GGA-PBEsol predicts that a neutral As-site vacancy (V_As) (next to 4 Al) in GaAl2PAs2 in P3m1, no. 156 (24 atoms/cell) (remark: doubtful: the moment doesn't fit the electron count, so bands are partly filled on this k-mesh) has a total magnetization of the cell of 0.702 μB and a maximum site-projected spin moment of 0.039 μB. r²SCAN predicts that GaAlNP in R3m has a unit-cell parameter a of 3.467 Å and a unit-cell parameter c of 17.45 Å. PET-MAD-S 1.6 (machine-learned potential) gives Zn3STe2 in Cm, no. 8 a volume per atom of 25.3 Å³ per atom. HSE06@PBE predicts that the (001) surface of scheelite-type CaMoO4 in I41/a (11.6 Å film) has a calculated minimum direct band gap of 5.150 eV. Measurements on bulk CaMoO4 (tetragonal scheelite, I41/a) find a band gap of 3.79 eV (powder, UV-vis diffuse reflectance). SevenNet-l3i5 (machine-learned potential) predicts that a Co(1 1 1) slab in Fm-3m, no. 225 (8.0 Å thin film) has a surface energy per unit area of 1.89 J m-2. In the lab, Co (Fm-3m) shows a mean surface energy of 2.282 J/m² (high temperature, near melting point). r²SCAN gives a TiIrSi2(0 1 0) slab in P2_1/m, no. 11 (6.0 Å thin film) a WF of 4.69 eV. HSE06@PBE predicts that the (100) surface of LiC in Immm (5.4 Å film) has an EA of 2.23 eV. GGA-PBE predicts that an ordered In0.5Ga0.5Sb(11-20) slab in P3m1, no. 156 (8.9 Å thin film) has an EA of 3.77 eV. rev-vdW-DF2 predicts that a sheet of β-MgCl2 in P-3m1, no. 164 (number of layers: 2) has an effective mass of electrons of 0.38 m₀. revPBE gives a Bi substitutional on Ge (Bi_Ge) in GeSi2C2Sn in I-4m2, no. 119 (site fraction 1/5) (remark: doubtful: it includes the strain energy of another functional's geometry) a substitutional energy of 2.25 eV. r²SCAN gives a F substitutional on O (F_O) in Ba2LaTaO6 in R-3, no. 148 (16.7% F substitution) a calculated largest gap near EF of 4.279 eV and a calculated gap between the highest occupied and lowest unoccupied levels of 0.000 eV. HSE06@PBE gives a sheet of ordered GaSe0.5S0.5 in P3m1, no. 156 (number of layers: 3) (remark: doubtful) an IP of 6.07 eV.